{"compound": "hexagonal SnMo4PN2", "space_group": "#187", "method": "PBEsol", "density of states within about 0.2 eV of the Fermi level [states/eV per atom]": 0.458, "shear modulus (Hill average) [GPa]": 65.20, "Young's modulus (Hill average) [GPa]": 176.7, "elastic constant C11 [GPa]": 314.3, "elastic constant C12 [GPa]": 226.6, "elastic constant C13 [GPa]": 113.3}
{"compound": "InSbTe2Se", "space_group": "P21/m", "method": "r2SCAN+D3(BJ)", "highest zone-centre vibration of the computed cell [cm⁻¹]": 215.9}
{"compound": "triclinic Cd4MgTe2Se3", "space_group": "#1", "method": "PET-OMat-S (machine-learned potential)", "volume [Å³ per atom]": 31.8}
{"compound": "monoclinic Cd2CaK2Te4", "space_group": "#12", "method": "r²SCAN", "mean electron effective mass [electron masses]": 0.26}
{"compound": "orthorhombic Al6As5Sb", "space_group": "#25", "method": "HSE06", "computed smallest direct gap [eV]": 1.540}
{"compound": "trigonal CdPb2Se2Te", "space_group": "#156", "method": "r²SCAN", "formation energy [eV per atom]": -0.59}
{"compound": "Nb2S5", "space_group": "C2/c", "method": "PBE0", "computed band gap [eV]": 1.59}
{"compound": "tetragonal Zn2Cu3Mo", "space_group": "#123", "method": "PET-OMat-S (machine-learned potential)", "elastic constant C44 [GPa]": 86.26, "Poisson's ratio (Hill average)": 0.352, "longitudinal speed of sound in a polycrystal [km/s]": 4.706, "transverse speed of sound in a polycrystal [km/s]": 2.247, "elastic Debye temperature [K]": 318.6}
{"compound": "In2Al5As4Bi3", "space_group": "R3m", "method": "PBEsol", "elastic constant C44 [GPa]": 20.20, "Poisson's ratio (Hill average)": 0.304, "longitudinal speed of sound in a polycrystal [km/s]": 3.865, "transverse speed of sound in a polycrystal [km/s]": 2.050, "elastic Debye temperature [K]": 224.6}
{"compound": "orthorhombic Al3PtNb2", "space_group": "#65", "system": "+2% biaxial strain in the (001) plane", "method": "r²SCAN", "computed band gap [eV]": 0.00}
{"compound": "tetragonal InTiSc2O", "space_group": "#123", "method": "HSE06", "transverse speed of sound in a polycrystal [km/s]": 3.423, "elastic Debye temperature [K]": 442.3}
{"compound": "rhombohedral ZnCd2MgO4", "space_group": "#160", "system": "+1.8% shear strain between [0001] and [11-20]", "method": "HSE06", "lowest optical phonon at the zone centre (negative if imaginary) [cm⁻¹]": 36.22}
{"compound": "FrBaF3", "space_group": "Pm-3m", "method": "r²SCAN", "volume [Å³ per atom]": 26.1}
{"compound": "triclinic AlRbBr5Cl", "space_group": "#1", "method": "vdW-DF3-opt1", "energy of mixing from RbAlBr6 and RbAlCl6 in the P1 structure [meV/atom]": -21.70}
{"compound": "HfSnSe4", "space_group": "C2/m", "method": "r²SCAN", "remark": "doubtful: it includes the strain energy of another functional's geometry", "formation energy [eV per atom]": -0.93}
{"compound": "monoclinic Ga2In3P2Sb3", "space_group": "#5", "method": "r²SCAN", "lowest optical phonon at the zone centre (negative if imaginary) [cm⁻¹]": 61.61}
{"compound": "tetragonal Al2CaTe4", "space_group": "#125", "system": "+0.5% biaxial strain in the (001) plane", "method": "PBEsol", "lowest optical phonon at the zone centre (negative if imaginary) [cm⁻¹]": 49.26}
{"compound": "tetragonal Ru2MoMg", "space_group": "#123", "method": "MS-PBEl", "density of states within about 0.2 eV of the Fermi level [states/eV per atom]": 0.482, "mean Fermi velocity [10⁵ m/s]": 3.868}
{"compound": "tetragonal PdZr2Sb3", "space_group": "#115", "method": "PET-MAD-S 1.6 (machine-learned potential)", "formation energy [eV per atom]": -0.66}
{"compound": "monoclinic V2MgCl6", "space_group": "#12", "method": "r2SCAN+D3(BJ)", "remark": "not the ground state; doubtful", "hole mass (harmonic mean over directions) [m_e]": 5.508}
{"compound": "rhombohedral Al5P4As", "space_group": "#160", "method": "r²SCAN", "density [g/cm³]": 2.639, "mean distance to the nearest neighbour [Å]": 2.378, "lattice constant a [Å]": 3.902, "lattice constant c [Å]": 47.79, "mean distance from the Al site to its 4 nearest neighbours [Å]": 2.390}
{"compound": "Ti2HfNbC4", "space_group": "P4mm", "method": "LDA", "density of states within about 0.2 eV of the Fermi level [states/eV per atom]": 0.246}
{"compound": "tetragonal Y4Se3OF4", "space_group": "#107", "method": "r²SCAN", "computed band gap [eV]": 2.15}
{"compound": "trigonal AgCo2Ru", "space_group": "#156", "system": "at 9 GPa", "method": "OFR2", "net magnetic moment [μB per atom]": 0.76}
{"compound": "hexagonal Ni2Si", "space_group": "#189", "method": "SevenNet-0 (machine-learned potential)", "remark": "doubtful: it relaxed to a cell whose proportions differ from the given one's by over 8%; without LO-TO splitting", "highest zone-center phonon frequency [cm⁻¹]": 394}
{"compound": "rocksalt InP", "space_group": "#225", "method": "TM", "volume [Å³ per atom]": 20.3, "observed": "InP (F-43m): volume 25.03 Å³/atom (diffraction)"}
{"compound": "monoclinic MoTa2CB2", "space_group": "#6", "method": "PBEsol", "volume [Å³ per atom]": 11.4}
{"compound": "orthorhombic BiCa2Sb2", "space_group": "#71", "system": "+1.2% biaxial strain in the (100) plane", "method": "PET-MAD-S 1.6 (machine-learned potential)", "energy relative to the unstrained cell [meV/atom]": 1.897, "mean in-plane stress, positive in tension [GPa]": 0.810}
{"compound": "monoclinic SnCaP2O8", "space_group": "#12", "method": "revTPSS", "remark": "doubtful: it includes the strain energy of another functional's geometry", "formation energy [eV per atom]": -2.33}
{"compound": "SrAuLiSi2", "space_group": "I-4m2", "method": "r2SCAN+SOC", "volume [Å³ per atom]": 19.3}
{"compound": "tetragonal SnZr8Ge3", "space_group": "#107", "method": "PBEsol", "volume [Å³ per atom]": 20.2}
{"compound": "hexagonal SnCuTa", "space_group": "#194", "method": "HISS", "remark": "without LO-TO splitting", "highest zone-center phonon frequency [cm⁻¹]": 208}